Simulation summary

LDA run on ordered Ga0.5In0.5As0.5Sb0.5 in P3m1, +1.5% biaxial strain in the (11-20) plane, other dimensions held finished: energy difference ΔE with respect to the unstrained lattice = 5.254 meV per atom, ⟨σ_∥⟩ (tension positive) = 1.933 GPa
PBEsol run on N2 Ta1 Y1 in R-3m finished: mean atomic volume = 12 Å³ per atom
CAM-B3LYP+SOC run on Ga2 N1 P1 in P-4m2 finished: mean atomic volume = 15 Å³ per atom
LDA run on AgHS in Aem2, +0.75% biaxial strain in the (100) plane (remark: doubtful: it relaxed to a cell whose proportions differ from the given one's by over 8%) finished: mean atomic volume = 17 Å³ per atom
PBEsol run on As1 Te1 Y2 in R-3m, on the lattice of Y2PTe finished: intrinsic resistivity at 300 K = 19 μΩ-cm
r2SCAN-L run on Ag1 F6 Pt1 Rb1 in P312 finished: mean atomic volume = 19 Å³ per atom
r2SCAN+rVV10 run on Pd2B in C2/m finished: DOS within ~0.2 eV of E_F = 0.339 states/eV per atom
PBEsol run on C3 Hf1 Nb1 Ta1 in P3m1 finished: heat of formation = -0.8 eV/atom
GFN1-xTB (tight binding) run on ordered Si0.5Ge0.5 in R-3m (remark: without LO-TO splitting) finished: highest-frequency Γ mode without LO–TO splitting = 432 1/cm; vs experimental value: Si0.5Ge0.5 (diamond-type random alloy, Fd-3m): highest zone-centre phonon 490 cm⁻¹ (film, 300 K, Raman scattering)
PBEsol run on Al1 Hf3 In2 in P4/mmm (remark: without LO-TO splitting) finished: highest-frequency Γ mode without LO–TO splitting = 299 1/cm
PBEsol run on As1 F1 La1 Pt1 in P4/nmm finished: DOS within ~0.2 eV of E_F = 0.730 states/eV per atom, Hill-averaged shear modulus G_H = 49.82 GPa, isotropic Young's modulus in the Voigt–Reuss–Hill (VRH) scheme = 130.9 GPa, elastic constant C11 = 177.1 GPa, elastic constant C12 = 91.08 GPa, elastic constant C13 = 88.49 GPa
HSE06 run on MgMnGe in P4/nmm finished: calculated E_g = 0.0 eV